Computed values

Calculations on 2H-NbS₂ (P6₃/mmc, no. 194) (+2.4% biaxial strain in the (0001) plane) with r²SCAN+D3(BJ) yield a length of lattice vector a of 3.413 Å, a c-axis lattice parameter of 11.80 Å, a density of 4.379 g/cm^3, a mean nearest-neighbour distance of 2.492 Å, a shortest center-to-vertex distance in the Nb coordination polyhedron of 2.492 Å and a longest Nb–X distance (X = first-shell neighbor) of 2.492 Å. Experimentally, unstrained NbS2 (2H, P63/mmc) has a = 3.31, c = 11.89 Å (diffraction). Experimentally, unstrained NbS2 (hexagonal, P63/mmc) has a density of 4.41 g/cm³. Calculations on rhombohedral Ba₂BiSbO₆ (R3̄, no. 148) (at 2 GPa) with DFT (PBEsol) yield a V/N of 15.3 A^3/atom. Experiment gives Ba2BiSbO6 (R-3) at ambient pressure a volume of 15.66 Å³/atom (diffraction). With DFT (r2SCAN), we obtain for trigonal DyFe₂O₆ (P3̄1m, no. 162) a density of states N(E) averaged over approximately E_F ± 0.2 eV of 0.364 states/eV per atom and a largest atomic spin magnetic moment of 4.817 μB. With GW (G0W0@PBE), we obtain for trigonal ZnS (P3m1, no. 156) a theoretical lowest direct band-gap energy E_dir of 3.358 eV. Experimentally, ZnS (sphalerite, F-43m) has a band gap of 3.8 eV (p-type). With DFT (LDA), we obtain for trigonal In₂GaTeSe₂ (P3m1, no. 156) a theoretical lowest direct band-gap energy E_dir of 0.156 eV. Calculations on tetragonal Sc₂GaAl₂N₅ (I4̄m2, no. 119) (on the lattice of In2GaAl2N5) with HISS yield a theoretical band gap E_g of 4.23 eV. With hybrid DFT (HSE06), we obtain for CsRbLiRhBr6 (P3m1) a theoretical band gap E_g of 3.07 eV. Calculations on Ge5Si3 (R3m) (+2.4% uniaxial strain along [11-20]) with DFT (PBEsol) yield an E(ε) − E(0) of 5.194 meV per atom and a uniaxial stress (tension positive) of 3.161 GPa. With WC, we obtain for cubic Cs₂CdSnBr₆ (Fm3̄m, no. 225) a directionally averaged hole effective mass (harmonic mean) of 0.503 mₑ. With hybrid DFT (HSE06), we obtain for ScGe2SbSe5 (P3m1) a theoretical band gap E_g of 0.00 eV. Calculations on trigonal LiLuSeTe (P3m1, no. 156) with DFT (r2SCAN) yield a directionally averaged hole effective mass (harmonic mean) of 0.353 mₑ. Calculations on CuAu-ordered GaAlN2 (P-4m2) with r²SCAN-L yield a V/N of 10.9 A^3/atom. With GW (G0W0@r²SCAN), we obtain for trigonal Li₃AlGa₂O₆ (P3̄1m, no. 162) a theoretical lowest direct band-gap energy E_dir of 7.334 eV. With WC, we obtain for monoclinic Mg₃CdRh₄Ge₂ (Cm, no. 8) (remark: doubtful: it includes the strain energy of another functional's geometry) an excess enthalpy over a mechanical mixture of Immm Mg₂Rh₂Ge and Immm Cd₂Rh₂Ge of -5.302 meV per atom. With DFT (PBEsol), we obtain for Hf2AlC (R-3m) (on the lattice of Hf2GaC) a lowest optical phonon frequency at Γ (imaginary shown as negative) of 138.4 cm-1. Calculations on ferroelectric LiNbO₃ (R3c, no. 161) with DFT (PBEsol) (remark: without LO-TO splitting) yield a highest-frequency Γ mode without LO–TO splitting of 876 cm-1. Experimentally, LiNbO3 (R-3) has a highest zone-centre phonon of 738 cm⁻¹ (powder, Raman scattering). Calculations on rhombohedral BeZn₃Se₃Te (R3m, no. 160) with hybrid DFT (HSE06) yield a theoretical lowest direct band-gap energy E_dir of 1.758 eV. Calculations on orthorhombic TaPdGeSi (Pmn2₁, no. 31) with hybrid DFT (HSE06) yield a V/N of 15.9 A^3/atom. With DFT (PBEsol), we obtain for K2SrSnTe4 (I-42m) (-0.75% uniaxial strain along [100]) a V/N of 34.8 A^3/atom. With HSE12s+SOC, we obtain for Mg4PdSn (I422) a V/N of 21.3 A^3/atom. Calculations on tetragonal Ag₂TeI₄ (I4/m, no. 87) with r²SCAN+D3(BJ)-ATM yield an effective mass of electrons of 0.73 mₑ. With hybrid DFT (HSE06), we obtain for trigonal Hf₂TiSiC₄ (P3m1, no. 156) a theoretical lowest direct band-gap energy E_dir of 1.811 eV and a directionally averaged hole effective mass (harmonic mean) of 4.782 mₑ. With hybrid DFT (HSE06), we obtain for paramontroseite VO₂ (+2.4% biaxial strain in the (010) plane, other dimensions held) a magnetic moment per atom of 0.33 μB/atom. With OFR2, we obtain for Hf2TaNbGe2 (Immm) a theoretical band gap E_g of 0.00 eV.